We ran rev-vdW-DF2 on SnMgS₂ (P4mm, tetragonal) and found that its CBM effective mass is 0.35 m0.
We ran PBE on WSiC₂ (P3m1, trigonal) and found that its mean density of states in a window of roughly ±0.2 eV centred on EF is 0.351 states/eV per atom.
When Cs2ZrWCl6 (P-3m1) is calculated with PET-MAD-S 1.6 (machine-learned potential), the E_f is -1.6 eV/atom.
When InGaP₂ (P3m1, trigonal) (under biaxial strain of +0.8% in the (0001) plane) is calculated with MACE-MPA-0 (machine-learned potential), the energy difference ΔE with respect to the unstrained lattice is 1.319 meV per atom and the mean in-plane stress (negative in compression) is 1.095 GPa.
When SnWO₅ (Pmn2₁, orthorhombic) (ε_[001] = -3.6%, uniaxial) is calculated with PBE, the CBM effective mass is 0.72 m0.
We ran r2SCAN on In₄Ga₄SSe₇ (P3m1, trigonal) and found that its mh* (harmonic average over directions) is 0.241 m0.
When In₂GaAlO₆ (Cm, monoclinic) is calculated with PBEsol, the mh* (harmonic average over directions) is 2.622 m0.
We ran SevenNet-0 (machine-learned potential) on GeSi4 (Cm) and found that its E_f is 0.0 eV/atom.
In the lab, MnO2 (P42/mnm) shows an ordered moment of 2.34 μB (for Mn). When MnO₂ (Pnnm, orthorhombic) is calculated with LDA, the mean density of states in a window of roughly ±0.2 eV centred on EF is 0.332 states/eV per atom and the maximum local spin moment is 2.046 μB.
Measurements on PbSnO3 (Fd-3m) find a band gap of 2.8 eV (powder, UV-vis diffuse reflectance). We ran GW (G₀W₀@PBE) on PbSnO₃ (P4mm, tetragonal) and found that its theoretical direct band gap is 2.977 eV.
When SnTiSe₄ (P3̄m1, trigonal) (constrained to the SnGeSe₄ lattice) is calculated with PBE, the theoretical energy gap is 0.0 eV.
When Cd₂ZnTe₃ (Imm2, orthorhombic) (ε_[001] = +1.5%, uniaxial) is calculated with PBE, the energy difference ΔE with respect to the unstrained lattice is 0.697 meV per atom and the axial stress under uniaxial loading (tensile positive) is 0.447 GPa.